Calculated properties

In12Sn5Te12 in I-43m by DFT-PBEsol → bulk modulus 26 GPa
Ba16TiOsW6O40 in Cm by DFT-r2SCAN → net magnetic moment 0.0 μB/atom
Gd7Ti5O20 in P1 by DFT-r2SCAN → density 6.34 g/cm³, energy above competing phases 37 meV/atom, cohesive energy 6.96 eV/atom
WSeS in P-3m1, (0001) surface by r2SCAN+D4 → ionization energy 5.8 eV
Ni6PdSi in P4/mmm by DFT-r2SCAN → density 9.12 g/cm³, energy above competing phases 84 meV/atom, cohesive energy 4.75 eV/atom, states at Fermi level 1.01 per eV per atom
MoOs2Ir2 in R-3m by DFT (LDA) → net magnetic moment 0.0 μB/atom
ScTi5N3 in Pmn2_1, neutral nitrogen vacancy (V(N)), under nitrogen-rich conditions by DFT-r2SCAN → formation energy 4.6 eV
Ti2MoTc2Co in P-3m1 by DFT-r2SCAN → formation energy -0.4 eV/atom
Li2LaPt3 in P6/mmm by DFT-r2SCAN → density 12.09 g/cm³, energy above competing phases -19 meV/atom, cohesive energy 4.90 eV/atom, states at Fermi level 0.51 per eV per atom
LaBi3S8 in Cm by vdW-DF-cx → formation energy -0.7 eV/atom
Ir2AlSi in P4/mmm by DFT-r2SCAN → formation energy -0.7 eV/atom
PbTi2O6 in C2/m by DFT-r2SCAN → calculated least direct gap 1.58 eV
Na9CaZr24N36 in P2 by DFT-r2SCAN → shear modulus 80 GPa, Young's modulus 201 GPa
Nd3SbTe3 in P2_13 by DFT-PBEsol → density 7.55 g/cm³, energy above competing phases -5 meV/atom
Na3SF in Im-3 by DFT-HSE06 → calculated band gap 3.7 eV
Cs2Sc5Cu6Sn6 in P3m1 by r2SCAN+rVV10 → density 5.54 g/cm³, energy above competing phases 47 meV/atom, cohesive energy 4.08 eV/atom, states at Fermi level 0.26 per eV per atom
Tl2TiF6 in R-3m by DFT-r2SCAN → energy above competing phases 15 meV/atom
inverse spinel magnesium aluminium oxide in P4_122 by DFT-r2SCAN → density 3.64 g/cm³, cohesive energy 6.13 eV/atom; vs measured: MgAl2O4 (Fd-3m): density 3.58 g/cm³ (293 K), cohesive energy 6.101 eV per atom
LiCuSi2B12 in Pc by r2SCAN, at 300 K with vibrations → volume at 300 K with vibrations by r2SCAN 8.97 Å³ per atom
cubic trirubidium antimonide in Fm-3m by r2SCAN+rVV10 → density 3.76 g/cm³, energy above competing phases -55 meV/atom, cohesive energy 1.84 eV/atom; vs measured: Rb3Sb (cubic): density 3.64 g/cm³ (X-ray density)
K2MgAu9(10-10) surface in P-6m2 by RPBE → adsorption energy of whole O2 in RPBE -1.34 eV
Ca2MgTaO5F(010) surface in Pc, against: SiC by DFT-r2SCAN (remark: a learned potential puts a cut that couldn't be used 0.12 J/m² lower) → semilocal ionisation energy 7.30 eV, semilocal electron affinity 2.17 eV
VW4Bi in P4/nmm by DFT-r2SCAN → density 15.23 g/cm³, energy above competing phases 98 meV/atom, cohesive energy 6.44 eV/atom, states at Fermi level 0.41 per eV per atom
Zr2Ta2C3N in I4/mmm by DFT-r2SCAN → formation energy -1.1 eV/atom
BeV2Si21O48 in C2 by DFT-HSE06 → calculated band gap 4.0 eV
Pt8Pb in R-3m by DFT-r2SCAN → calculated band gap 0.0 eV
Ba3In2O5Cl2 in I4/mmm by r2SCAN+rVV10 → calculated band gap 2.2 eV
CaAlBO4(010) surface in Pnma by DFT-r2SCAN → surface energy 1.3 J/m2
4H-carborundum(10-10) surface in P6_3mc by DFT-r2SCAN → surface energy 3.2 J/m2; vs measured: SiC (hexagonal, P63mc): mean surface energy 3 J/m²
B2AsP in P-4m2, interstitial H by the study of a defect (r2SCAN, against HSE06's band edges) → defect's formation energy in mid-gap, under the growth that favours it 3.00 eV
SrCuSF in P4/nmm by HSEsol → calculated band gap 2.9 eV; vs measured: band gap 3.1 eV
Mg3AsN in Pnma by DFT-r2SCAN → volume 15 Å³/atom